When Sn (I4/mmm) is measured, the volume is 29.51 Å³/atom (diffraction). WC predicts that bct Sn [I4/mmm, tetragonal] has a V/N of 27.2 A^3/atom.

GGA-PBE gives YCo4Ge6 [I-42m] a maximum spin magnetic moment on a single atom of 0.000 Bohr magnetons.

GGA-PBE gives HfWS₅ [I4mm, tetragonal] (under 1 GPa pressure) a volumetric strain of -1.989 %.

GGA-PBE gives ScGa2AlO6 [R3] a bulk modulus of 191 GPa.